Simulation summary

At the HSEsol level, Ni2AuSn4 (R-3m, rhombohedral) shows a calculated energy band gap of 0.00 eV.
At the r2SCAN level, the (1 1 0) facet of ScPtAgZn (F-43m, cubic) (film 4.5 angstroms in thickness) shows a calculated energy band gap of 0.00 eV.
According to PBEsol, a (001) film of TbScGe (approximately 8 Å thick, with Lu on the outermost Tb sites) has a calculated energy band gap of 0.00 eV.
At the HISS level, MgAg3ZnGa (P2_1/m, monoclinic) shows a calculated energy band gap of 0.00 eV.
According to PBEsol, the (1 1 0) facet of TaNbCrFe (P4mm, tetragonal) (film 6.5 angstroms in thickness) has a calculated energy band gap of 0.00 eV.
According to HSE06, ordered W2.5Mo0.5Ni (P-4m2, tetragonal) has a calculated energy band gap of 0.00 eV.
At the HSE12+SOC level, a sheet of SnPt3S4Se4 (Cm) (2 layers) shows a calculated energy band gap of 1.49 eV.
At the r2SCAN level, the (0 0 1) facet of ScHf4N4 (I4/m, tetragonal) (film 4.5 angstroms in thickness) shows a calculated energy band gap of 0.00 eV.
At the PBEsol level, NdRu2P2 (I4/mmm, tetragonal) (remark: not the ground state) shows a calculated energy band gap of 0.00 eV.
At the BLYP level, the (010) surface of Sc2MnFeCGe2 (Cm) (5.5 Å film) shows a calculated energy band gap of 0.00 eV.
According to r²SCAN+rVV10, the (0 0 1) facet of Ba2IrO4 (I4/mmm, tetragonal) (film 19.8 angstroms in thickness) has a calculated energy band gap of 0.00 eV. When Ba2IrO4 (I4/mmm) is measured, the band gap is 0.11 eV (film, 295 K, optical absorption edge).
At the HSE06 level, the (11-20) surface of SrGaSi (P-6m2) (16.6 Å film) shows a calculated energy band gap of 0.00 eV.
According to HSEsol, ZnSe (R3m) has a calculated energy band gap of 2.32 eV. In experiments on ZnSe (F-43m), the band gap is 2.67 eV (300 K, direct).
According to HSE06, the (1 0 0) facet of YNbN2 (Pnma, orthorhombic) (film 11.2 angstroms in thickness) has a calculated energy band gap of 0.00 eV.
According to HSE06, Ti6O2N (P42/mnm) has a calculated energy band gap of 0.00 eV.
At the HISS level, La3Cr2N6 (I4/mmm) shows a calculated energy band gap of 0.00 eV.